r²SCAN gives NiTiO₃ (nickel titanium oxide) (R32, rhombohedral) (biaxially strained by -1.5% in the (0001) plane) (remark: not the ground state) a lattice constant a of 4.928 Å, a lattice constant c of 28.02 Å, a density of 5.226 g/cm³, a mean distance to the nearest neighbour of 1.945 Å, a shortest distance from O to its first shell of neighbours of 1.924 Å and a longest distance from O to its first shell of neighbours of 2.121 Å. Experimentally, unstrained NiTiO3 (hexagonal, R-3) has a density of 5 g/cm³ (298 K).
r²SCAN gives Cd₄S₂SeTe (Amm2, orthorhombic) (biaxially strained by +1.6% in the (100) plane) a lattice constant a of 4.267 Å, a lattice constant b of 8.800 Å, a lattice constant c of 12.39 Å, a density of 5.143 g/cm³, a mean distance to the nearest neighbour of 2.624 Å and a shortest distance from Se to its first shell of neighbours of 2.682 Å.
r²SCAN predicts that Y2Pt2In (P4/mbm) (+1.5% biaxial strain in the (001) plane) has a lattice constant a of 7.882 Å, a lattice constant c of 3.590 Å, a density of 10.17 g/cm³, a mean distance to the nearest neighbour of 2.915 Å, a shortest distance from Y to its first shell of neighbours of 2.870 Å and a longest distance from Y to its first shell of neighbours of 2.980 Å.
HSE06+D3 predicts that alpha-Cl₆W (at 4.5 gigapascals) has a lattice constant a of 5.761 Å, a lattice constant c of 15.89 Å, a density of 4.326 g/cm³, a mean distance to the nearest neighbour of 2.264 Å, a shortest distance from Cl to its first shell of neighbours of 2.264 Å and a longest distance from Cl to its first shell of neighbours of 2.264 Å. As measured, Cl6W (rhombohedral, R-3) at ambient pressure has a density of 3.52 g/cm³ (298 K). As measured, Cl6W (α, R-3) at ambient pressure has a = 6.088, c = 16.68 Å.
r2SCAN+D3(BJ) gives Hf₂Zr₂NbS₁₀ (hafnium zirconium niobium sulfide) (P3m1, trigonal) (at 0.5 gigapascals) a lattice constant a of 3.585 Å, a lattice constant c of 28.94 Å, a density of 4.912 g/cm³, a mean distance to the nearest neighbour of 2.530 Å, a shortest distance from Nb to its first shell of neighbours of 2.515 Å and a longest distance from Nb to its first shell of neighbours of 2.515 Å.
r²SCAN gives Co₅Ga₃ intermetallic (Cmmm, orthorhombic) a lattice constant a of 5.687 Å, a lattice constant b of 8.075 Å, a lattice constant c of 4.033 Å, a density of 9.035 g/cm³ and a mean distance to the nearest neighbour of 2.448 Å.
r²SCAN gives BaSrAu₂Sn intermetallic (C2, monoclinic) (Imm2 chemical order, 100% hetero-pairs) a lattice constant a of 8.029 Å, a lattice constant b of 9.397 Å, a lattice constant c of 4.779 Å, a density of 8.454 g/cm³ and a mean distance to the nearest neighbour of 3.060 Å.
GGA-PBEsol gives GaInO₃ (gallium indium oxide) (P2/m, monoclinic) a lattice constant a of 5.034 Å, a lattice constant b of 3.289 Å, a lattice constant c of 10.74 Å, a density of 4.345 g/cm³, a mean distance to the nearest neighbour of 1.864 Å and a β of the conventional cell of 91.90 °.
r2SCAN+rVV10 gives Pb₂Se₃ (lead selenide) (R3̄c, rhombohedral) (biaxially strained by +1% in the (0001) plane) a lattice constant a of 7.382 Å, a lattice constant c of 19.48 Å, a density of 7.058 g/cm³, a mean distance to the nearest neighbour of 2.880 Å, a shortest distance from Se to its first shell of neighbours of 2.880 Å and a longest distance from Se to its first shell of neighbours of 2.980 Å.
r²SCAN predicts that Ag2AlGaTe4 (I-4) has a lattice constant a of 6.364 Å, a lattice constant c of 12.12 Å, a density of 5.570 g/cm³ and a mean distance to the nearest neighbour of 2.674 Å.
HSE06 predicts that Ga₄TaNb₃O₁₆ (gallium tantalum niobium oxide) (C2, monoclinic) (uniaxial strain ∥ [001]: -1.2%) has a lattice constant a of 9.167 Å, a lattice constant b of 11.18 Å, a lattice constant c of 6.646 Å, a density of 6.544 g/cm³, a mean distance to the nearest neighbour of 1.911 Å and a shortest distance from Nb to its first shell of neighbours of 1.879 Å.
HSE06 predicts that monoclinic BaBiO₃ (C2/m, monoclinic) (at 6 gigapascals) has a lattice constant a of 10.45 Å, a lattice constant b of 6.033 Å, a lattice constant c of 6.112 Å, a density of 8.341 g/cm³, a mean distance to the nearest neighbour of 2.212 Å and a shortest distance from Bi to its first shell of neighbours of 2.084 Å. As measured, BaBiO3 (orthorhombic) at ambient pressure has a density of 7.88 g/cm³. As measured, BaBiO3 (perovskite, C2/m) has a = 4.354 Å (pseudo-cubic cell parameter of monoclinic crystal, powder x-ray diffraction, on the paper's own axes).
r²SCAN gives Mn2SnGe (I4mm) (+3% biaxial strain in the (001) plane) a lattice constant a of 2.962 Å, a lattice constant c of 14.10 Å, a density of 8.088 g/cm³, a mean distance to the nearest neighbour of 2.532 Å, a shortest distance from Mn to its first shell of neighbours of 2.480 Å and a longest distance from Mn to its first shell of neighbours of 2.962 Å.
r²SCAN gives KLaSb (potassium lanthanum antimonide) (Imm2, orthorhombic) (at 6 gigapascals) a lattice constant a of 4.552 Å, a lattice constant b of 4.801 Å, a lattice constant c of 17.27 Å, a density of 5.275 g/cm³, a mean distance to the nearest neighbour of 3.215 Å and a mean distance from the Sb site to its 9 nearest neighbours of 3.335 Å.
r²SCAN gives Zr₂W₂N₃ (zirconium tungsten nitride) (C2/m, monoclinic) a lattice constant a of 10.80 Å, a lattice constant b of 3.088 Å, a lattice constant c of 5.481 Å, a density of 11.35 g/cm³, a mean distance to the nearest neighbour of 2.176 Å and a β of the conventional cell of 108.6 °.
HSE06+D3 gives C₁₀H₆Se₂ (P1̄, triclinic) (biaxially strained by +2% in the (001) plane) a lattice constant a of 5.860 Å, a lattice constant b of 8.096 Å, a lattice constant c of 9.868 Å, a density of 2.080 g/cm³, a mean distance to the nearest neighbour of 1.238 Å and a shortest distance from C to its first shell of neighbours of 1.079 Å.
r²SCAN predicts that 4H-Ge (P63/mmc) has a lattice constant a of 4.006 Å, a lattice constant c of 13.15 Å, a density of 5.280 g/cm³ and a mean distance to the nearest neighbour of 2.453 Å. Experimentally, it has a = 3.99, c = 13.107 Å (4-layer polytype, powder X-ray diffraction refinement). Experimentally, Ge (diamond cubic, Fd-3m) has a density of 5.323 g/cm³ (293 K).
r²SCAN predicts that NbW2Pt2Al4 (C222) has a lattice constant a of 4.765 Å, a lattice constant b of 8.489 Å, a lattice constant c of 6.911 Å, a density of 11.39 g/cm³, a mean distance to the nearest neighbour of 2.638 Å and a shortest distance from Al to its first shell of neighbours of 2.599 Å.
rVV10 gives Sn2VMo2S10 (P-3m1) a lattice constant a of 3.492 Å, a lattice constant c of 28.99 Å, a density of 4.344 g/cm³ and a mean distance to the nearest neighbour of 2.503 Å.
r²SCAN gives CoIn₈ intermetallic (P6̄2m, hexagonal) (biaxially strained by +1.5% in the (0001) plane) a lattice constant a of 7.908 Å, a lattice constant c of 3.939 Å, a density of 7.608 g/cm³, a mean distance to the nearest neighbour of 2.825 Å, a shortest distance from In to its first shell of neighbours of 2.713 Å and a longest distance from In to its first shell of neighbours of 3.231 Å.
r²SCAN predicts that AsGa₄NP₂ (P3m1, trigonal) (P3m1 chemical order, 40% hetero-pairs) has a lattice constant a of 3.737 Å, a lattice constant c of 12.29 Å, a density of 4.803 g/cm³ and a mean distance to the nearest neighbour of 2.223 Å.
HSE06 predicts that antifluorite GeMg₂ (Fm3̄m, cubic) (biaxially strained by +2% in the (111) plane) has a lattice constant a of 6.448 Å, a density of 3.006 g/cm³, a mean distance to the nearest neighbour of 2.747 Å, a shortest distance from Ge to its first shell of neighbours of 2.747 Å, a longest distance from Ge to its first shell of neighbours of 2.807 Å and a strain normal to the (111) plane of -0.855 %. As measured, unstrained GeMg2 (Fm-3m) has a = 6.38 Å (300 K). As measured, unstrained GeMg2 (antifluorite, Fm-3m) has a density of 3.08 g/cm³.
r²SCAN predicts that Nb₂VN₃ (niobium vanadium nitride) (Cm, monoclinic) (uniaxial strain ∥ [100]: +1.2%) has a lattice constant a of 12.14 Å, a lattice constant b of 2.908 Å, a lattice constant c of 7.404 Å, a density of 7.668 g/cm³, a mean distance to the nearest neighbour of 2.132 Å and a shortest distance from N to its first shell of neighbours of 2.080 Å.
GGA-PBEsol gives Fe₅Ni₆Al intermetallic (Immm, orthorhombic) a lattice constant a of 3.532 Å, a lattice constant b of 7.031 Å, a lattice constant c of 10.53 Å, a density of 8.359 g/cm³ and a mean distance to the nearest neighbour of 2.446 Å.